DFT results

Task: estimate the HSE06 hybrid DFT result for Zn2Hg3Te5 (No. 119).
Answer: calculated bandgap 0.68 eV

Task: estimate the DFT (PBEsol) result for RuNi2Si3 (No. 123).
Answer: incompressibility 221 GPa

Task: estimate the r2SCAN meta-GGA result for LaTaO4 (No. 88).
Answer: unit-cell parameter a 5.408 Å, lattice constant c 11.61 Å, mass per unit volume 7.511 g/cm^3 and mean nearest-neighbour (NN) spacing 1.976 Å

Q: What does TM give for ZrRuPdGa (I-4m2)?
A: The formation energy is -0.66 eV/atom.

Task: estimate the HSE12s result for stannite Cu2CdGeSe4 (+1.6% [100] uniaxial strain, lateral dimensions fixed).
Answer: calculated smallest valence-to-conduction band gap at the same k-point 1.115 eV, E(ε) − E(0) 1.519 meV atom⁻¹ and σ (uniaxial, tension positive) 1.290 GPa
When unstrained Cu2CdGeSe4 (I-42m) is measured, the band gap is 1.14 eV (powder, external quantum efficiency edge).

Task: estimate the r2SCAN+D3(BJ) result for CdI2-type HfS2 (-0.75% uniaxial strain parallel to [11-20]).
Answer: atomic volume 22.1 Å3/atom

Q: What does PET-OMat-S (machine-learned potential) give for TiV2Mo (No. 216)?
A: The atomic volume is 14.7 Å3/atom.

Q: What does TM give for orthorhombic AgCNS (No. 58) ((001) in-plane biaxial strain of -2%) (remark: doubtful: it relaxed to a cell whose proportions differ from the given one's by over 8%)?
A: The E(ε) − E(0) is 2.256 meV atom⁻¹ and the mean in-plane stress (negative in compression) is -0.872 GPa.

Q: What does HSE06 hybrid DFT give for CrNi5 (F-43m) (remark: not the ground state)?
A: The atomic volume is 12.1 Å3/atom.

Q: What does DFT (PBEsol) give for Sr2SiF8 (No. 12) (+1% uniaxial strain parallel to [001]) (remark: without LO-TO splitting)?
A: The ω_max(Γ) is 792 cm-1.

Q: What does r2SCAN meta-GGA give for YScGa2 (No. 38) (remark: without LO-TO splitting)?
A: The ω_max(Γ) is 221 cm-1.

Q: What does OFR2 give for MgAu4Sn (No. 216)?
A: The DOS near E_F (about ±0.2 eV) is 0.324 states/eV per atom.

Q: What does DFT (PBEsol) give for K3Lu3Se4S2 (No. 12) (remark: doubtful)?
A: The conduction-band effective mass is 0.52 mₑ.

Task: estimate the DFT (PBEsol) result for Zr2Zn2AlIn3 (Fmmm).
Answer: formation energy -0.34 eV/atom

Q: What does DFT (PBEsol) give for AlSc2In2N5 (Imm2) (remark: without LO-TO splitting)?
A: The ω_max(Γ) is 653 cm-1.

Q: What does HSE06 hybrid DFT give for La3YLu2Se3S3 (No. 8)?
A: The atomic volume is 23.9 Å3/atom.

Task: estimate the HSE06 hybrid DFT result for TiPtSi (No. 216) (P = 6 GPa).
Answer: calculated smallest valence-to-conduction band gap at the same k-point 2.703 eV

Task: estimate the DFT (PBEsol) result for B3PAsSb (No. 156).
Answer: lowest q = 0 optical phonon frequency ν_opt (minus sign if imaginary) 104.1 cm-1, Tr(κ_L)/3 at room temperature 161.8 W/(m K), in-plane (⊥ c) lattice thermal conductivity at room temperature 199.5 W/(m K), c-axis component of the lattice thermal conductivity tensor at room temperature 86.38 W/(m K) and average κ_L at room temperature (isotopically pure) 183.1 W/(m K)

Task: estimate the r2SCAN meta-GGA result for Pd4Au (No. 71) ((010)-plane biaxial strain: +1.5%, cell clamped out of plane).
Answer: lowest q = 0 optical phonon frequency ν_opt (minus sign if imaginary) 59.01 cm-1

Q: What does DFT (PBEsol) give for MoV2 (No. 227)?
A: The incompressibility is 230 GPa.

Q: What does DFT-LDA give for NaAlSe2 (No. 15) ((001) in-plane biaxial strain of +1.6%) (remark: doubtful: it relaxed to a cell whose proportions differ from the given one's by over 8%)?
A: The atomic volume is 23.6 Å3/atom.

Task: estimate the r2SCAN meta-GGA result for Ba2SrAl2MoO9 (No. 164).
Answer: atomic volume 12.0 Å3/atom

Q: What does M06 give for Ba5MgS6 (No. 12)?
A: The calculated smallest valence-to-conduction band gap at the same k-point is 3.976 eV.

Task: estimate the DFT (PBEsol) result for CdZn3Sn2O8 (No. 166) (remark: doubtful: the gap is so narrow that the bands may be inverted).
Answer: conduction-band effective mass 0.16 mₑ